Crystal & Symmetry & System & Theory & Remark & Result & experiment \\
\hline
PbSn2S2Se(001) & Cmc21 & 8.8-Å-thick slab & DFT (r2SCAN) & - & calculated smallest valence-to-conduction band gap at the same k-point 1.243 eV & - \\
Ag2HgGeSe4(100) & I-42m & 11.8-Å-thick slab & r2SCAN+D3(BJ) & - & calculated smallest valence-to-conduction band gap at the same k-point 1.156 eV & - \\
tetragonal bismuth oxybromide & P4/nmm & 2D slab, 1-layer-thick film & GW (G0W0@r2SCAN) & - & calculated smallest valence-to-conduction band gap at the same k-point 4.869 eV & bulk BiOBr (P4/nmm): smallest direct gap = 3.0 eV (293 K, optical absorption) \\
SrS3 & - & (100) film, about 13 Å thick, with Se for the outermost S & sX-LDA & - & calculated smallest valence-to-conduction band gap at the same k-point 1.894 eV & - \\
ordered GaTe0.5Se0.5 & P63mc & - & HSE06+D3 & - & calculated smallest valence-to-conduction band gap at the same k-point 1.314 eV; hole effective mass (harmonic mean over directions) 0.318 m_e & GaTe0.5Se0.5 (alloy, monoclinic, C2/m): band gap = 1.8 eV (nanostructure, photoluminescence) \\
Li2O & Fm-3m & - & evGW0@r2SCAN & - & calculated smallest valence-to-conduction band gap at the same k-point 8.441 eV & - \\
KPbF2Br & Cmcm & - & hybrid DFT (HSE06) & - & calculated smallest valence-to-conduction band gap at the same k-point 5.262 eV & - \\
Ga2AsBi(110) & I-42d & 19.1-Å-thick slab & EV93 & - & calculated smallest valence-to-conduction band gap at the same k-point 0.370 eV & - \\
Ta2Cr2O11 & R-3m & - & N12-SX & - & calculated smallest valence-to-conduction band gap at the same k-point 3.225 eV & - \\
beta-Sr2GeN2(110) & - & 9.7-Å-thick slab & hybrid DFT (HSE06) & - & calculated smallest valence-to-conduction band gap at the same k-point 1.095 eV & - \\
HgPH3 & P21/m & sheet, 3 layers & r2SCAN+rVV10 & - & calculated smallest valence-to-conduction band gap at the same k-point 2.500 eV & - \\
ordered GaP0.75Sb0.25(010) & Cm & 7.9-Å-thick slab & DFT (PBEsol) & - & calculated smallest valence-to-conduction band gap at the same k-point 1.353 eV & - \\
ordered Zr0.5Ti0.5O2(110) & I41md & 9.4-Å-thick slab & BLYP & - & calculated smallest valence-to-conduction band gap at the same k-point 3.020 eV & bulk Zr0.5Ti0.5O2 (alloy, Pbcn): band gap = 3.65 eV (diffuse reflectance at room temperature) \\
HgZn2SSe2(100) & I-4m2 & 8.0-Å-thick slab & N12-SX & - & calculated smallest valence-to-conduction band gap at the same k-point 1.935 eV & - \\
Cs2Pb2STe2(010) & C2/m & 7.9-Å-thick slab & DFT (PBEsol) & - & calculated smallest valence-to-conduction band gap at the same k-point 1.637 eV & - \\
Cs2CaI4 & I4/mmm & - & HISS & - & calculated smallest valence-to-conduction band gap at the same k-point 5.298 eV; hole effective mass (harmonic mean over directions) 1.785 m_e & - \\
Sb3AsS6 & Pmc21 & - & DFT-LDA & - & calculated smallest valence-to-conduction band gap at the same k-point 0.829 eV & - \\
LiNbO3-type magnesium titanate(11-20) & - & 7.6-Å-thick slab & DFT-LDA & - & calculated smallest valence-to-conduction band gap at the same k-point 3.120 eV & bulk MgTiO3 (geikielite, R-3): band gap = 3.7 eV \\
W2TiSiC4(11-20) & P3m1 & 8.0-Å-thick slab & optB86b-vdW & doubtful: the gap is so narrow that the bands may be crossed or inverted & calculated smallest valence-to-conduction band gap at the same k-point 0.101 eV & - \\
ordered Sn0.2Ge0.8Te & Cm & - & HSE06@PBE & - & calculated smallest valence-to-conduction band gap at the same k-point 0.439 eV & - \\
B4PAsSb2 & R3m & - & hybrid DFT (HSE06) & - & calculated smallest valence-to-conduction band gap at the same k-point 2.007 eV; hole effective mass (harmonic mean over directions) 0.232 m_e & - \\
ordered Cd0.5Hg0.5S(100) & Pna21 & 10.8-Å-thick slab & hybrid DFT (HSE06) & - & calculated smallest valence-to-conduction band gap at the same k-point 1.813 eV & - \\
Rb2SrSnTe4(100) & I-42m & 13.0-Å-thick slab & DFT (r2SCAN) & - & calculated smallest valence-to-conduction band gap at the same k-point 1.587 eV & - \\
ZrSnO4 & C2/c & (001) surface, 5.7 Å film & DFT (PBEsol) & - & calculated smallest valence-to-conduction band gap at the same k-point 1.968 eV & - \\
BeAg2SnTe4(100) & I-42m & 12.1-Å-thick slab & hybrid DFT (HSE06) & - & calculated smallest valence-to-conduction band gap at the same k-point 1.196 eV & - \\
Cs2OsO2Cl4 & I4/mmm & - & hybrid DFT (HSE06) & - & calculated smallest valence-to-conduction band gap at the same k-point 3.419 eV; hole effective mass (harmonic mean over directions) 3.136 m_e & - \\
ordered Ba0.5Sr0.5Te(110) & P4/mmm & 10.2-Å-thick slab & DFT-LDA & - & calculated smallest valence-to-conduction band gap at the same k-point 1.665 eV & - \\
MgAgCl3(11-20) & R-3 & 13.0-Å-thick slab & SOGGA & - & calculated smallest valence-to-conduction band gap at the same k-point 2.720 eV & - \\
cesium selenide(010) & Fdd2 & 4.8-Å-thick slab & HISS & - & calculated smallest valence-to-conduction band gap at the same k-point 2.781 eV & - \\
CuAlSTe & Cc & (010) surface, 4.0 Å film & DFT (r2SCAN) & - & calculated smallest valence-to-conduction band gap at the same k-point 2.785 eV & - \\
TlCdInBr6(11-20) & P312 & 14.0-Å-thick slab & DFT-LDA & - & calculated smallest valence-to-conduction band gap at the same k-point 2.621 eV & - \\
ordered GaP0.4Sb0.6(010) & Imm2 & 10.3-Å-thick slab & hybrid DFT (HSE06) & - & calculated smallest valence-to-conduction band gap at the same k-point 1.183 eV & GaP0.4Sb0.6 (alloy, zinc blende, F-43m): band gap = 1.04 eV (film, 300 K, spectroscopic ellipsometry) \\